Computed values

When Ga6AlAsSb6 (Imm2) is calculated with PET-OMAD-S (machine-learned potential), the volume per atom is 27.7 Å³/atom. When calcium cobalt germanide (CaCoGe) (P4/nmm) (pressurized to 6 GPa) is calculated with AM05, the volume per atom is 17.0 Å³/atom. We ran GGA-PBEsol on barium zinc oxide (BaZnO2) (P3121) (+2% [0001] uniaxial strain) and found that its volume per atom is 16.6 Å³/atom. In the lab, unstrained BaZnO2 (P3121) shows a volume of 17.00 Å³/atom (diffraction). When yttrium scandium gallium nitride (Y6ScGaN8) (P2/m) is calculated with r²SCAN, the volume per atom is 13.6 Å³/atom.